Simulation summary

crystal; symmetry; system; experimental value; theory; remark; ionization potential [eV]
ordered In0.5Ga0.5N; R3m, #160; (11-20) face, 10.2 Å film; -; HSE06@PBE; -; 6.06
Ga2AlAs3; Imm2; (010) surface, 18.3 Å film; -; vdW-DF-cx; -; 5.16
AlBN2; -; (11-20) film, about 7 Å thick, with As for the outermost N; -; rev-vdW-DF2; -; 5.34
BiSbSeTe2; R3m; sheet, 3 layers; -; r2SCAN+D3(BJ); doubtful; 5.61
ordered GeS0.2Te0.8; Cm, #8; (010) face, 6.2 Å film; -; HSE06@PBE; -; 5.20
BaCd2P2; P-3m1; (11-20) surface, 4.5 Å film; -; r2SCAN meta-GGA; -; 4.07
Al2B3P5; Cm, #8; (010) face, 6.8 Å film; -; PBE+D3; -; 5.46
Zn2PI; P3m1, #156; (11-20) face, 8.1 Å film; -; revPBE+D3; -; 5.24
InAlN2; P3m1; (11-20) surface, 5.0 Å film; -; GGA-PBE; -; 5.09
CdZnSSe; R3m, #160; (11-20) face, 8.1 Å film; -; PBE0@PBE; -; 6.93
1T-PtSe2; P-3m1; sheet, 1 layer; -; DFT-LDA; -; 5.90
ScSb3SeTe5; -; sheet; -; r2SCAN meta-GGA; doubtful; 4.93
CdCl2-type nickel(II) iodide; R-3m, #166; sheet, 2 layers; -; rev-vdW-DF2; not the ground state; 5.27
Na4ZrCO6; C2, #5; (100) face, 4.7 Å film; -; DFT-LDA; -; 4.45
SnAsSe3; R-3, #148; sheet, 1 layer; -; HSE06@PBE; -; 5.55
AgCl; P63mc; (10-10) surface, 7.3 Å film; AgCl (Fm-3m): ionisation energy = 6 eV (photoemission threshold); HSE06@PBE; -; 7.24
cuprite (copper(I) oxide); -; (111) face, 4.9 Å film; ionisation energy = 5.62 eV (cuprite, simple cubic, (111) face, 300 K, photoemission with 6 eV laser light); HSEsol; -; 6.15
InGa2As2Sb; P3m1, #156; (11-20) face, 6.4 Å film; -; r2SCAN+D3(BJ); -; 5.12
ordered Cd0.5Zn0.5Te; -; (11-20) film, about 9 Å thick ({110} on the underlying cubic axes), with S for the outermost Te; -; HSE06@PBE; -; 5.88
alpha-tin monosulfide; -; sheet, 1 layer; SnS (Pnma): ionisation energy = 4.71 eV (single crystal, 300 K, XPS); DFT-LDA; -; 4.81
CdI2-type magnesium chloride; -; sheet, 2 layers; -; DFT-LDA; -; 8.32
hexagonal zinc telluride; P63mc, #186; (11-20) face, 6.4 Å film; ZnTe (phase not stated): ionisation energy = 5.76 eV (photothreshold); HSE06@PBE; -; 5.92
PbSiC2; P3m1; (11-20) surface, 3.4 Å film; -; DFT-LDA; -; 5.07
MoS2 (molybdenum disulphide); -; Fe dopant on a Mo site (Fe_Mo) in a sheet, 25% Fe; -; GGA-PBE; -; 5.20
Hg2ZnTe3; Imm2, #44; (010) face, 6.7 Å film; -; r2SCAN meta-GGA; -; 5.20
ordered Mg0.25Cd0.75O; Cm, #8; (010) face, 5.3 Å film; -; r2SCAN meta-GGA; -; 5.88
LiGaS2; I-42d; (110) surface, 6.0 Å film; -; GGA-PBE; -; 6.16
AgCuS (silver copper sulfide); Cmcm, #63; (010) face, 10.1 Å film; -; r2SCAN meta-GGA; -; 4.95
rocksalt yttrium nitride; Fm-3m, #225; (001) face, 12.1 Å film; -; HSE06@PBE; -; 3.93
3R-WS2; R3m; sheet, 3 layers; WS2 (R3m): ionisation energy = 5.74 eV (film, 1 layer); PW91; doubtful; 5.06
MgO (magnesium oxide); -; (110) face, 9.0 Å film; MgO (Fm-3m): ionisation energy = 6.7 eV (MIES); GGA-PBEsol; -; 4.71
ordered Ga0.8Al0.2As; I-4, #82; (100) face, 13.5 Å film; -; GGA-PBE; -; 4.51